Computed values

When Mo2Ag2CoAl3 (P4mm) is calculated with LDA, the DOS near EF (about ±0.2 eV) is 0.821 states/eV per atom, the spin polarization near the Fermi level is -5.18 % and the largest on-site spin moment is 1.167 μ_B.
When CdTe (R-3m, #166) is calculated with LDA, the stiffness matrix element C13 is 18.03 GPa, the stiffness matrix element C33 is 38.88 GPa, the stiffness matrix element C44 is 12.90 GPa and the νH is 0.307. As measured, CdTe (zincblende, F-43m) has a Poisson's ratio of 0.41.
We ran r²SCAN on Ba2Ir2Al7Sn (P2/m, #10) and found that its mean Sn-site bond distance (CN = 2) is 2.555 Å.
When Cd2Hg2SSe2Te (Amm2, #38) is calculated with r²SCAN, the V/N is 29.9 Å³/atom.
When ZrTiSe4 (P2/m) (-1% biaxial strain in the (001) plane) is calculated with LDA, the V/N is 21.5 Å³/atom. In experiments on unstrained ZrTiSe4 (P2/m), the volume is 23.13 Å³/atom (diffraction).
When FeNi9Pd2 (P4/mmm, #123) is calculated with PBEsol, the net magnetization is 0.76 μB per atom.
We ran HSE06+BSE on Rb2Ag2HfSe4 (C222, #21) and found that its reflectance (589 nm) is 18.78 % and its n at 589 nm is 2.530.
We ran LDA on CuPt-ordered Ga2PAs (R3m, #160) (0.5 GPa) (remark: without LO-TO splitting) and found that its highest Γ-point phonon frequency is 364 cm⁻¹.